Simulation summary

With DFT (PBEsol), we obtain for the (110) facet of Ti₂Ni₃Si₄ [No. 64] (7.0 Å thick film) a density of states within about 0.2 eV of the Fermi energy of 0.547 states/eV per atom.
With r2SCAN meta-GGA, we obtain for the (100) facet of SrTiN₂ [No. 129] (5.8 Å thick film) a calculated band gap of 1.76 eV. Experiment gives bulk SrTiN2 (P4/nmm) a band gap of 1.63 eV (polycrystal, optical absorption edge).
With r²SCAN+SOC, we obtain for a neutral Pd-on-Zn antisite in BaPdZnAl [R3m] (32-atom cell) a density of states within about 0.4 eV of the Fermi energy of 0.610 states/eV per atom.
With DFT (PBEsol), we obtain for Te_S in rock salt scandium monosulfide (1/16 substitution) a density of states within about 0.4 eV of the Fermi energy of 0.532 states/eV per atom.
With Hartree-Fock, we obtain for Hᵢ[0] in CaCoOS [No. 36] (32 atoms/cell) a net magnetic moment of the simulation cell (spin only) of 1 Bohr magnetons and a largest local spin magnetic moment μ_spin of 2.724 Bohr magnetons.
With PET-OMat-S (machine-learned potential), we obtain for the (001) facet of Ag₈Sn [No. 139] (4.1 Å thick film) a γ_surf of 0.77 J/m2.
Calculations on Ta substituting for Ag in delafossite AgAlO2 [R-3m] (1 in 7) with DFT (PBEsol) yield a net magnetic moment of the simulation cell (spin only) of 2 Bohr magnetons.
Calculations on Sc₅CoAg₄ [No. 123] with PBEsol+DMFT yield a long-time d-shell moment in the paramagnet (maximum over sites) of 0.410 Bohr magnetons, a largest instantaneous d-shell moment m_inst of 1.479 Bohr magnetons and a m*/m_band of 1.137.
Calculations on Vac_Sn[0] in Zr₂Sn [No. 139] (27 atoms/cell) with DFT-LDA (remark: doubtful: the average over energy may be far from the value at the Fermi level itself, and can even change the other way) yield a density of states within about 0.4 eV of the Fermi energy of 0.876 states/eV per atom.
With DFT (PBEsol), we obtain for Mg₆Y₃ScCo₄ [No. 8] a formation energy of -0.13 eV/atom.
Calculations on Cs5Hg19 [I4/m] with HSE06 hybrid DFT yield a density of states within about 0.4 eV of the Fermi energy of 0.380 states/eV per atom.
Calculations on Pt₂Ni₃Pd₃Ge₄Si₄ [No. 107] with SCAN+rVV10 yield a calculated band gap of 0.00 eV.
With N12-SX, we obtain for Bi substituting for S (site 1 of 3) in Cu2CdSiS4 [Pmn21] (1 in 16) (remark: doubtful) a calculated largest energy gap near the Fermi level of 0.808 eV. In the lab, undoped Cu2CdSiS4 (wurtz-stannite, Pmn21) shows a band gap of 2.45 eV (300 K, indirect).
Calculations on Ti₂Pd₃Au₄ [No. 12] with DFT-LDA yield a formation energy of -0.51 eV/atom.
With r²SCAN+D3(BJ), we obtain for Sn3Ge2S5Se5 [Cm] a hole effective mass mh* harmonically averaged over directions of 0.546 m₀.
With SevenNet-l3i5 (machine-learned potential), we obtain for Ag2Au6Sn [Imm2] a formation energy of -0.04 eV/atom.
With DFT (PBEsol), we obtain for Pd_V[0] in Ti₂VPd₉ [No. 123] (48 atoms/cell) a density of states within about 0.4 eV of the Fermi energy of 0.595 states/eV per atom, a spin polarisation near the Fermi level of 23.86 %, a net magnetic moment of the simulation cell (spin only) of 1.624 Bohr magnetons and a largest local spin magnetic moment μ_spin of 1.103 Bohr magnetons.
Calculations on BaMnAl₃ [No. 221] with PBEsol+SOC (remark: doubtful) yield a density of states within about 0.4 eV of the Fermi energy of 0.450 states/eV per atom.
Calculations on Rh₆TiAl [No. 25] with PET-MAD-S 1.6 (machine-learned potential) yield a cell volume per atom of 13.9 Å³/atom.
Calculations on the (100) facet of WCo₂Pt [No. 119] (7.3 Å thick film) with HSE06 hybrid DFT (remark: doubtful: it includes the strain energy of another functional's geometry) yield a γ_surf of 2.53 J/m2.
With HISS, we obtain for the (0001) facet of VRu₃ [No. 194] (6.3 Å thick film) a density of states within about 0.2 eV of the Fermi energy of 0.709 states/eV per atom.
Calculations on SrPt₂ZnGe [No. 119] with DFT (PBEsol) yield a lowest q = 0 optical phonon frequency ν_opt (minus sign if imaginary) of 71.76 cm^-1.
With r2SCAN meta-GGA, we obtain for Ta₈B₁₅P [No. 187] a cell parameter a of 6.244 Å and a c-axis lattice parameter of 6.731 Å.
Calculations on the (010) facet of Ba₃MgGe₂ [No. 72] (7.7 Å thick film) with DFT-LDA yield an ionisation energy of 1.04 eV.